Simulation summary

a Pourbaix diagram (r²SCAN+U, with tabulated energies of ions and oxides) run on FeCuNa2O4 (P21/m), pH: 7 finished: aqueous decomposition free energy ΔG_pbx at 1.23 V and pH 7 = 0.28 eV/atom, mole fraction of constituent elements other than O and H leached or evolved as gas at 1.23 V, pH 7 = 50 %, volume ratio of oxygen-containing solid products to the parent phase at pH 7 and 1.23 V = 0.6
a Pourbaix diagram (r²SCAN+U, with tabulated energies of ions and oxides) run on CoBa2SbO6 (C2/c), pH: 7 finished: aqueous decomposition free energy ΔG_pbx at 1.23 V and pH 7 = 0.27 eV/atom, mole fraction of constituent elements other than O and H leached or evolved as gas at 1.23 V, pH 7 = 50 %, volume ratio of oxygen-containing solid products to the parent phase at pH 7 and 1.23 V = 0.5
a Pourbaix diagram (r²SCAN+rVV10, with tabulated energies of ions and oxides) run on VIrO4 (Cc), pH: 7 finished: aqueous decomposition free energy ΔG_pbx at 1.23 V and pH 7 = 0.16 eV/atom, mole fraction of constituent elements other than O and H leached or evolved as gas at 1.23 V, pH 7 = 50 %, volume ratio of oxygen-containing solid products to the parent phase at pH 7 and 1.23 V = 0.5
a Pourbaix diagram (r²SCAN+U, with tabulated energies of ions and oxides) run on monoclinic WFeSr2O6, pH: 7 finished: aqueous decomposition free energy ΔG_pbx at 1.23 V and pH 7 = 0.26 eV/atom, mole fraction of constituent elements other than O and H leached or evolved as gas at 1.23 V, pH 7 = 75 %, volume ratio of oxygen-containing solid products to the parent phase at pH 7 and 1.23 V = 0.2